According to HSE06 hybrid DFT, the (100) surface of LaPt2ZnSi in P4/nmm (4.2 Å film) has a theoretical VBM–CBM gap of 0.00 eV.
At the TASK level, Ag₂SiTe₃ in Cmc2₁, no. 36 shows a theoretical VBM–CBM gap of 1.32 eV.
According to HSE06 hybrid DFT, a (101)-oriented Li₂O surface in P4₂/mnm, no. 136 (10.0 Å thin film) has a theoretical VBM–CBM gap of 4.12 eV. In the lab, bulk Li2O (Fm-3m) shows a band gap of 8.0 eV.
According to r2SCAN meta-GGA, Pt5NiCu4 in P4/mmm has a theoretical VBM–CBM gap of 0.00 eV.
At the HSE06 hybrid DFT level, a (101̄0)-oriented PdZn₅ surface in P6̄2m, no. 189 (16.3 Å thin film) shows a theoretical VBM–CBM gap of 0.00 eV.
According to HSE06 hybrid DFT, HfFe₄Ge₆ in I4̄2m, no. 121 has a theoretical VBM–CBM gap of 0.71 eV.
According to DFT (PBEsol), a (101) film of Fe6Co2N (about 8 Å thick (on the ordered crystal's own axes), with Cu for the outermost Co) has a theoretical VBM–CBM gap of 0.00 eV.
According to HSE06 hybrid DFT, MgCd₂SSe₂ in Imm2, no. 44 has a theoretical VBM–CBM gap of 2.19 eV.
At the BEEF-vdW level, the (100) surface of SnPtO4 in Cmmm (9.8 Å film) shows a theoretical VBM–CBM gap of 0.00 eV.
According to r2SCAN meta-GGA, a (010)-oriented CuGaSTe surface in Cc, no. 9 (4.0 Å thin film) has a theoretical VBM–CBM gap of 2.04 eV.
According to rSCAN, W₂AlInO₈ in C2/c, no. 15 has a theoretical VBM–CBM gap of 0.00 eV.
According to HSE06 hybrid DFT, a (101̄0)-oriented Y₃ZnGa₂ surface in P3̄m1, no. 164 (12.9 Å thin film) has a theoretical VBM–CBM gap of 0.00 eV.